Simulation summary

* Li1 O6 S1 V1 (Pna21, No. 33): r²SCAN+U gravimetric capacity from lithium released in the initial oxidation step 144 mAh/g, Q_red (first step, Li uptake) 48 mAh/g
* K3 Na1 S2 (P4/nmm, No. 129): HSEsol E_form -1.15 eV atom⁻¹
* Ac1 O8 Rb3 V2 (P-3m1, No. 164): hybrid DFT (HSE06) calculated lowest direct bandgap 5.20 eV
* N1 O1 Ta1 (R-3m, No. 166): DFT (r2SCAN) magnetization M 0.00 μB/atom
* Cl1 F4 O2 Sb3 (P-1, No. 2): r²SCAN+rVV10 calculated density 4.83 g/cm^3, E_compound − E_competing phases 16 meV per atom, energy of cohesion 3.87 eV atom⁻¹
* NaCl-type BaO: DFT (r2SCAN) mean linear thermal expansion coefficient at 300 K within the full quasi-harmonic approximation (r2SCAN) 16.7 ×10⁻⁶ K⁻¹, proportion of the positive part of the thermal expansion coefficient α at 300 K cancelled by phonons with Grüneisen parameter γ < 0, from the r2SCAN functional 0.0 % [observed: linear thermal expansion coefficient 12.8 10⁻⁶/K (NaCl type, mean coefficient on heating, labelled alpha-1000)]
* Nb1 S4 Ta5 (Aem2, No. 39): r²SCAN+rVV10 magnetization M 0.00 μB/atom
* VTcOF5 (P2/c), element: Tc: PBEsol+U+V mean linear-response U 5.14 eV, average metal–ligand intersite Hubbard V from linear response 1.46 eV, d-orbital contribution to the valence band maximum from PBEsol+U+V 29 %
* Ga1 H4 Na1 (I-4, No. 82): DFT (r2SCAN) atomic volume 13.8 Å³ per atom [observed: Ga1 H4 Na1 (Cmcm): volume 13.32 Å³/atom (diffraction)]
* Ca1 Li2 S4 Si1 (I-42m, No. 121): r²SCAN+rVV10 calculated density 2.29 g/cm^3, E_compound − E_competing phases -4 meV per atom, energy of cohesion 4.36 eV atom⁻¹
* CoF3 (C2/c): PBE+U atomic volume 13.3 Å³ per atom [observed: CoF3 (R-3c): volume 12.09 Å³/atom (diffraction)]
* Na2 O2 (P-62m, No. 189): DD-RSH-CAM calculated DD-RSH-CAM direct–fundamental gap difference Eg,dir − Eg 0.46 eV
* C1 N2 Zn1 (R-3m, No. 166): hybrid DFT (HSE06) atomic volume 10.8 Å³ per atom [observed: C1 N2 Zn1 (I-42d): volume 13.16 Å³/atom (293 K, diffraction)]
* B2 Mn1 Ta2 (P4/mbm, No. 127): DFT (PBE) E_form -0.70 eV atom⁻¹
* Au3 Nb4 Os2 Ta6 (Cmmm, No. 65): DFT (r2SCAN) calculated bandgap energy 0.00 eV
* P1 Ru1 Ta1 (Pnma, No. 62): DFT (PBE) magnetization M 0.00 μB/atom